compound  symmetry  case  functional  remark  result  experiment
trigonal Bi3CuSn2  P3m1  -  r2SCAN+rVV10  -  density 9.01 g/cm³; energy above competing phases 53 meV/atom; cohesive energy 3.07 eV/atom; states at Fermi level 0.29 per eV per atom  -
Co3Ga  P4/mmm  -  DFT (r2SCAN)  -  density 8.91 g/cm³; energy above competing phases -9 meV/atom; cohesive energy 4.36 eV/atom; states at Fermi level 0.44 per eV per atom  -
β-silicon nitride  P63/m  -  DFT (r2SCAN)  -  density 3.20 g/cm³; cohesive energy 6.02 eV/atom  density = 3.2 g/cm³ (β, whisker); Si3N4 (hexagonal): cohesive energy = 5.93 eV per atom (atomization energy from thermochemical data at 298 K)
TiNb2Fe2Co2Zn  P-4m2  -  DFT (r2SCAN)  -  volume 14 Å³ per atom  -
Mn2FeOs  P4/mmm  -  DFT (r2SCAN)  -  density 11.17 g/cm³; energy above competing phases 101 meV/atom; cohesive energy 4.80 eV/atom; states at Fermi level 0.77 per eV per atom  -
Ru2Cu4Si  I4/mmm  -  DFT (r2SCAN)  -  formation energy -0.1 eV per atom  -
orthorhombic MoSi2Ti  Pnma  -  DFT (r2SCAN)  -  formation energy -0.6 eV per atom  -
rhombohedral Mn6MoO12  R-3  -  hybrid DFT (HSE06)  -  calculated band gap 2.1 eV  -
tetragonal CdHgMg2Te4  I-4  -  r2SCAN+rVV10  -  net magnetic moment 0.0 μB per atom  -
cubic hafnium carbonate  Pa-3  -  DFT (r2SCAN)  -  net magnetic moment 0.0 μB per atom  -
tetragonal As2InRu  P4/mbm  -  r2SCAN+rVV10  -  volume 18 Å³ per atom  -
Ta2RuAu  P4/nmm  -  DFT (r2SCAN)  -  volume 17 Å³ per atom  -
BiNbSb2Te6  P-1  -  r2SCAN+rVV10  -  net magnetic moment 0.0 μB per atom  -
Hf3ReOs3Ir9  Fm-3m  -  DFT (r2SCAN)  -  formation energy -0.6 eV per atom  -
GeTeSe  Pmmn  -  r2SCAN+rVV10  -  density 5.35 g/cm³; energy above competing phases 74 meV/atom; cohesive energy 3.19 eV/atom; states at Fermi level 0.24 per eV per atom  GeTeSe (β): density = 5.2 g/cm³ (after shock compression)
trigonal Ag2TcZn  P-31m  -  DFT (r2SCAN)  -  density 10.08 g/cm³; energy above competing phases 39 meV/atom; cohesive energy 3.38 eV/atom; states at Fermi level 0.36 per eV per atom  -
rhombohedral O2ScZn  R-3m  -  DFT (r2SCAN)  -  density 4.85 g/cm³; energy above competing phases 216 meV/atom; cohesive energy 5.40 eV/atom  -
triclinic O5Pb3Zr  P-1  -  r2SCAN+rVV10  -  formation energy -2.0 eV per atom  -
triclinic MgO6SnZr2  P-1  -  r2SCAN+rVV10  -  net magnetic moment 0.0 μB per atom  -
CrN  Pm-3m  -  DFT (r2SCAN)  -  volume 9 Å³ per atom  CrN (Fm-3m): volume = 8.92 Å³/atom (diffraction)
orthorhombic BiGeS4  P21212  -  DFT (r2SCAN)  -  volume 27 Å³ per atom  -
CoGe7  P-1  -  DFT (r2SCAN)  -  net magnetic moment 0.0 μB per atom  -
monoclinic Nb3Te4V2  C2/m  -  DFT-PBEsol  -  volume 20 Å³ per atom  -
orthorhombic AlB12La4Mn3Si4  C222  (130) facet  DFT (r2SCAN)  -  surface energy 1.4 J/m²  -
rhombohedral Al3Ge3Ni  R-3m  -  DFT (r2SCAN)  -  net magnetic moment 0.0 μB per atom  -
monoclinic B2Ni2Tc  C2/m  (20-1) facet, spin-restricted  DFT (r2SCAN)  -  work function 4.6 eV  -
Rb5Zr4F21  P21  (102) surface  r2SCAN+rVV10  perhaps lowered by a distortion  surface energy 0.4 J/m²  -
AlZrMoS5  Cm  -  DFT (r2SCAN)  -  formation energy -1.3 eV per atom  -
tetragonal BaK2SnTe4  I-42m  -  hybrid DFT (HSE06)  -  calculated band gap 1.6 eV  -
trigonal Cr6IrScTe12  P-31m  -  DFT (r2SCAN)  -  shear modulus 26 GPa; Young's modulus 66 GPa  -
FeNbTe2  Pmna  -  r2SCAN+rVV10  -  density 7.11 g/cm³; energy above competing phases 63 meV/atom; cohesive energy 4.52 eV/atom; states at Fermi level 0.37 per eV per atom  -
monoclinic N3NaTiV  Pc  -  DFT (r2SCAN)  -  largest atomic moment 0.60 μB; magnetisation 0.00 T; lead of parallel spins over the best other order -13 meV per magnetic atom  -